First-principles data

## orthorhombic intermetallic Ta3W2Mo3(010) surface [Immm], t_film = 9.0 Å
r2SCAN results
calculated band gap: 0.0 eV

## Sn5Se5S [C2/m], (100) surface, 6.1 Å film
r2SCAN results
calculated band gap: 0.0 eV

## monoclinic ordered Ir2Si0.25Ge0.75 [Pm]
HSEsol+SOC results
calculated band gap: 0.0 eV

## tetragonal titanium tantalum germanide TiTaGe [I4/mmm]
SOGGA11 results
calculated band gap: 0.0 eV

## Ir8Rh2Co [C2/m], (001) surface, 11.6 Å film
HISS results
calculated band gap: 0.0 eV

## hexagonal molybdenum ruthenium germanide MoRuGe(11-20) surface [P-6m2], t_film = 10.5 Å
PBEsol+DMFT results
calculated band gap: 0.0 eV

## orthorhombic intermetallic Pd6CuAl2(100) surface [Fmmm], t_film = 4.0 Å
HSE12s results
calculated band gap: 0.0 eV

## tetragonal intermetallic NbCuAl(110) surface [I4mm], t_film = 4.1 Å
HSE06 results
calculated band gap: 0.0 eV

## tetragonal intermetallic Co2CuAl4(110) surface [I4/mmm], t_film = 9.8 Å
r2SCAN results
calculated band gap: 0.0 eV

## rhombohedral barium lead scandium oxide Ba2PbSc4O9 [R-3m]
LDA results
calculated band gap: 2.8 eV

## tetragonal intermetallic Ti2Pt2InBi [I-42d]
r²SCAN+SOC results
calculated band gap: 0.8 eV

## trigonal sodium rhodium sulfide NaRhS2(11-20) surface [P-3m1], t_film = 3.6 Å
PBEsol results
calculated band gap: 0.0 eV

## monoclinic MnBiS2Br(100) surface [C2/m], t_film = 6.2 Å
r²SCAN+rVV10 results
remark: not the ground state
calculated band gap: 0.4 eV

## orthorhombic Cu2SiS3(010) surface [Fdd2], t_film = 11.0 Å
HSE12s results
calculated band gap: 2.2 eV
experimental value: bulk Cu2SiS3 (Cc): band gap 2.56 eV (powder)

## orthorhombic silver selenide Ag2Se(001) surface [Pnma], t_film = 13.8 Å
LDA results
remark: doubtful: the gap is so narrow that the bands may be crossed or inverted
calculated band gap: 0.1 eV
experimental value: bulk Ag2Se (phase not stated): band gap 0.15 eV (298 K, direct)

## monoclinic ruthenium indium oxide RuInO4(001) surface [P2/c], t_film = 7.8 Å
HSEsol results
remark: not the ground state
calculated band gap: 1.7 eV

## Pd2InGa [P4/mmm], (110) surface, 4.3 Å film
MVS results
calculated band gap: 0.0 eV

## tetragonal intermetallic Ag2In(001) surface [I41/amd], t_film = 12.6 Å
HSE06 results
calculated band gap: 0.0 eV

## PtNi8 [I4/mmm], (100) surface, 3.7 Å film
HSEsol results
calculated band gap: 0.0 eV

## rhombohedral SrGeF [R-3m]
HSE06 results
calculated band gap: 1.1 eV

## orthorhombic intermetallic IrNi6Cu5 [Immm]
PBEsol results
calculated band gap: 0.0 eV

## 3R-Y2Ni7
r²SCAN+rVV10 results
calculated band gap: 0.0 eV
experimental value: band gap 0 eV (a metal, no gap)

## orthorhombic intermetallic Fe4Co4PtNi(010) surface [Amm2], t_film = 3.6 Å
HSE06 results
calculated band gap: 0.0 eV

## hexagonal potassium telluride KTe(11-20) surface [P63/mmc], t_film = 5.6 Å
HSE12 results
calculated band gap: 2.2 eV